According to WC, half-Heusler TiIrSb in F-43m has a calculated direct band gap of 1.722 eV. As measured, TiIrSb (F-43m) has a smallest direct gap of 2.4 eV (powder, diffuse reflectance).

At the HSE06 level, NaTlCdSe2 in C2/m (on the lattice of NaTlCdTe2) shows a calculated direct band gap of 1.680 eV.